Formula  Space group  System  Theory  Remark  Result  measured
ZrWMnOs  I4̄m2  -  r2SCAN meta-GGA  -  density of states within about 0.4 eV of the Fermi energy 0.743 states/eV per atom; max. atomic spin moment m_s 2.588 μB  -
rutile GeO₂  P4₂/mnm  +2% [001] uniaxial strain  DFT (PBEsol)  -  lattice constant a 4.392 angstrom; c 2.941 angstrom; ρ_calc 6.123 g/cm3; average distance from each atom to its closest neighbor 1.901 angstrom; shortest Ge nearest-neighbour distance 1.901 angstrom; maximum distance from Ge to its first-shell neighbors 1.901 angstrom  unstrained GeO2 (rutile, P42/mnm): a = 4.39, c = 2.86 Å; unstrained GeO2 (tetragonal, P42/mnm): density = 6.24 g/cm³
ZrP  Fm-3m  at 5 GPa  LAK  -  density of states within about 0.2 eV of the Fermi energy 0.436 states/eV per atom; average Fermi velocity 8.403 10⁵ m/s  -
V₃Re₇  P3m1  -  r2SCAN meta-GGA  -  volume per atom 14.5 Å^3/atom  -
ZrTe₂  -  ultrathin sheet, uniaxial Δa/a_0 = +0.5%, with a the shortest lattice vector  DFT (PBE)  without LO-TO splitting  ω_max(Γ) 209 cm^-1  -
GaAl₃B₂N₆  Cm  -  rev-vdW-DF2  -  formation energy per atom -0.92 eV per atom  -
GeBiSbTe4  R3m  -1% biaxial strain in the (0001) plane  DFT-LDA  -  E(ε) − E(0) 1.530 meV per atom; mean in-plane stress (negative in compression) -0.815 GPa  -
SnHf₃O₈  Immm  -  DFT (PBE)  -  CBM effective mass 0.49 m_e  -
ordered Hf₀.₂₅Zr₀.₇₅O₂  P4̄m2  under biaxial strain of +1.6% in the (110) plane, other dimensions fixed  SevenNet-0 (machine-learned potential)  -  E(ε) − E(0) 6.512 meV per atom; mean in-plane stress (negative in compression) 5.392 GPa  -
ordered WS₀.₂₅Se₁.₇₅  Pm  (001) in-plane biaxial strain of -0.5%  PET-OMAD-S+D3(BJ) (machine-learned potential)  -  volume per atom 18.4 Å^3/atom  -
HfZr2TiO8  I-4  +0.5% biaxial strain in the (110) plane  DFT (PBE)  -  c 10.59 angstrom; ρ_calc 6.590 g/cm3; average distance from each atom to its closest neighbor 1.981 angstrom; shortest Ti nearest-neighbour distance 1.856 angstrom; maximum distance from Ti to its first-shell neighbors 1.870 angstrom; out-of-plane strain ε_⊥ for the (110) orientation -0.726 %  -
LaYAu2Bi4  P4mm  +2% uniaxial strain along [100], other dimensions held  revPBE  -  density of states within about 0.2 eV of the Fermi energy 0.406 states/eV per atom  -
CuGeO₂  P4/nmm  -  DFT-LDA  without LO-TO splitting  ω_max(Γ) 660 cm^-1  -
Y₃Ni₁₃B₂  P6/mmm  -  DFT (PBE)  -  net magnetic moment μ 0.08 Bohr magnetons per atom  Y3Ni13B2 (phase not stated): saturation moment per atom = 0.0139 μB (5 K, in 5 T, weak ferromagnetism)
MgS  P63mc  +1% biaxial strain in the (0001) plane  B3LYP  -  theoretical smallest direct gap 4.872 eV  -
L10 CoPt  P4/mmm  -  RPBE  -  density of states within about 0.2 eV of the Fermi energy 1.147 states/eV per atom; average Fermi velocity 3.697 10⁵ m/s; spin polarization near the Fermi level -65.81 %; max. atomic spin moment m_s 1.982 μB  ordered moment = 1.7 μB (for Co, on a powder)
Sr₂Pd₅Cd₅  P6̄m2  under biaxial strain of +2.4% in the (0001) plane, other dimensions fixed  rSCAN  -  density of states within about 0.4 eV of the Fermi energy 0.396 states/eV per atom  -
Zn8S7Se  P3m1  +1.5% biaxial strain in the (0001) plane  MACE-MPA-0 (machine-learned potential)  -  E(ε) − E(0) 4.000 meV per atom; mean in-plane stress (negative in compression) 2.017 GPa  -
LiCa3MgB3N6  R-3m  +2.4% biaxial strain in the (0001) plane  r2SCAN meta-GGA  without LO-TO splitting  ω_max(Γ) 1762 cm^-1  -
Fe3PtNi2  C2/m  +3% biaxial strain in the (001) plane, other dimensions held  PET-OMat-S (machine-learned potential)  -  E(ε) − E(0) 25.38 meV per atom; mean in-plane stress (negative in compression) 10.61 GPa  -
BiSbSeTe2  Pm  -  HSE06@PBE  -  theoretical electronic band gap 0.16 eV  -
SnZrGe₂Si₂N₈  Pm  (010) in-plane biaxial strain of -3%  DFT (PBE)  -  E(ε) − E(0) 22.16 meV per atom; mean in-plane stress (negative in compression) -8.770 GPa  -
AuInSe2  P3m1  -  DFT (PBE)  doubtful  c 7.186 angstrom  -
HfNbGe₂O₈  P4̄m2  P = 1.5 GPa  DFT (PBE)  -  density of states within about 0.4 eV of the Fermi energy 0.177 states/eV per atom  -
CdZn3O4  Pm  -  DFT (PBEsol)  doubtful: the gap is so narrow that the bands may be inverted  m_h* (harmonic average over directions) 0.198 m_e  -
trigonal Te  -  -  PBE+D3  -  softest optical mode frequency at q = 0 (negative if unstable) 82.28 cm^-1  -
TiCo  Pm-3m  at 8 GPa  RPBE  doubtful  net magnetic moment μ 0.42 Bohr magnetons per atom  -
chalcopyrite CuAlS2  I-42d  +2% uniaxial strain along [001]  PET-OMat-S+D3(BJ) (machine-learned potential)  -  volume per atom 18.1 Å^3/atom  unstrained CuAlS2 (I-42d): volume = 18.57 Å³/atom (diffraction)
ordered PtS₀.₅Se₁.₅  -  ultrathin sheet, biaxial strain ε_∥ = +2.4%  GFN1-xTB (tight binding)  -  E(ε) − E(0) 9.833 meV per atom; mean normal membrane stress (tension positive) 1.618 N/m  -
Hf₂Nb₂CrC₅  R3m  -  DFT (PBEsol)  -  formation energy per atom -0.61 eV per atom  -
Ba₂ScTaO₆  Amm2  -  SevenNet-0 (machine-learned potential)  -  volume per atom 14.5 Å^3/atom  -
ScZnAlC₂  P4̄m2  -  DFT (PBE)  -  m_h* (harmonic average over directions) 2.148 m_e  -